DFT results

MgSiAsP (space group Cc) / HSE06 / volume: 22 Å³/atom
Lu$_3$TlC (space group Pm-3m) / r2SCAN / volume: 21 Å³/atom
Li$_4$Fe$_3$GaO$_8$ (space group R-3m) / r2SCAN+U+rVV10 / volume: 9 Å³/atom
Tl$_2$Mo$_2$TeO$_9$ (space group C2/c) / r2SCAN+rVV10 / volume: 16 Å³/atom
dicobalt silicide (Co$_2$Si) (space group Amm2) / r2SCAN / volume: 11 Å³/atom; vs experiment: Co2Si (Pnma): volume = 10.89 Å³/atom (diffraction)
niobium disulphide (NbS$_2$) (space group P-6m2) / rev-vdW-DF2 / volume: 19 Å³/atom
LuSc(BO$_3$)$_2$ (space group R-3) / r2SCAN / volume: 11 Å³/atom
Pd$_{30}$In$_2$Bi$_8$P (space group P4/mmm), no spin / r2SCAN / volume: 17 Å³/atom
cubic caesium cadmium bromide / r2SCAN+rVV10 / volume: 33 Å³/atom; vs experiment: volume = 30.28 Å³/atom (diffraction)
LiBC (space group P63/mmc) / r2SCAN+rVV10 / volume: 8 Å³/atom
Ca$_2$Zn$_5$Ge (space group P2$_1$/m) / r2SCAN+rVV10 / volume: 18 Å³/atom
In$_3$GaP$_4$ (space group P-43m) / HSE06 / volume: 24 Å³/atom
Ga$_2$Si$_2$O$_7$ (space group P2$_1$/c) / r2SCAN / volume: 11 Å³/atom
In$_2$SnBr$_6$ (space group P2$_1$/c) / r2SCAN+rVV10 / volume: 36 Å³/atom
Sc$_4$Tc$_6$Si$_8$C (space group P1), no spin / r2SCAN / volume: 14 Å³/atom
stannite Ag2CdGeSe4 (space group I-42m) / HSE06+D3 / volume: 25 Å³/atom
DyPtGa$_2$ (space group Cmcm) / r2SCAN / volume: 18 Å³/atom
Hf$_3$C$_2$Cl$_2$ (space group R-3m), no spin / r2SCAN / volume: 17 Å³/atom
SrPbO$_2$ (space group P2$_1$/m) / r2SCAN+rVV10 / volume: 19 Å³/atom
hollandite titania (space group I4/m) / HSE06 / volume: 13 Å³/atom; vs experiment: TiO2 (P42/mnm): volume = 10.39 Å³/atom (diffraction)
Hf3BN2 (space group P-3m1) / r2SCAN / volume: 12 Å³/atom
tetragonal strontium hafnate / r2SCAN / volume: 14 Å³/atom
olivine-type lithium zinc iodide / r2SCAN+rVV10 / volume: 31 Å³/atom; vs experiment: volume = 31.79 Å³/atom (diffraction)
HfNbGaC (space group P6$_3$mc) / r2SCAN / volume: 15 Å³/atom
Hf$_3$N (space group P6$_3$/mmc) / r2SCAN / volume: 17 Å³/atom
aeschynite-type calcium metatantalate / r2SCAN / volume: 12 Å³/atom; vs experiment: volume = 12.41 Å³/atom (diffraction)
magnesium sulphide (MgS) (space group F-43m) / HSE06 / volume: 23 Å³/atom; vs experiment: MgS (Fm-3m): volume = 17.61 Å³/atom (diffraction)
Pr4PdHg (space group F-43m) / r2SCAN+rVV10 / volume: 29 Å³/atom
tetragonal CsPb$_2$Cl$_5$ (space group I4/mcm) / r2SCAN+rVV10 / volume: 30 Å³/atom; vs experiment: volume = 30.19 Å³/atom (223 K, diffraction)
Zr2GeAsTe2 (space group P-4m2) / PBEsol / volume: 21 Å³/atom
Zr2Ge (space group I4/mcm) / BEEF-vdW / volume: 20 Å³/atom
Sc$_4$Rh$_3$Cu (space group P4/mmm) / r2SCAN / volume: 17 Å³/atom